Crystal & Symmetry & System & Method & Result & experimental value \\
\hline
InScSi₂O₇ & No. 5 & - & SevenNet-l3i5 (machine-learned potential) & Voigt–Reuss–Hill shear modulus 63.90 GPa; Young's modulus E in the Hill approximation 168.2 GPa; polycrystalline Poisson's ratio ν (Hill average) 0.316; isotropic aggregate VP 7.638 km/s; shear sound speed (polycrystalline) 3.958 km/s; θD^el 574.0 K & - \\
CdF₂ (cadmium fluoride) & No. 62 & - & mBJ & calculated direct band gap 6.185 eV & CdF2 (Fm-3m): smallest direct gap 8.4 eV \\
TaNbC₂ & No. 123 & - & optB86b-vdW & cell volume per atom 11 A^3/atom & - \\
rock-salt calcium sulfide & - & - & LDA & direction-averaged optical dielectric constant 5.281; orientationally averaged refractive index in the long-wavelength limit 2.298; birefringence n∥ − n⊥ relative to the optic axis 0.000 & - \\
wurtzite cadmium sulfide & No. 186 & - & PBE+D3(BJ) & cell length a 4.136 Å; unit-cell parameter c 6.739 Å; crystal density 4.806 g/cm³; mean nearest-neighbor separation 2.530 Å; minimum distance from Cd to any other atom 2.530 Å & a = 4.137, c = 6.717 Å (wurtzite), density 4.82 g/cm³ (300 K) \\
FeReO₅ & No. 85 & - & PBE+U & heat of formation -1.8 eV per atom & - \\
CsLuTi2O6 & Amm2 & at 1.5 GPa & LDA & calculated direct band gap 2.889 eV & - \\
Si (silicon) & - & - & HSE06 & calculated direct band gap 3.313 eV & smallest direct gap 3.34 eV (at zone centre) \\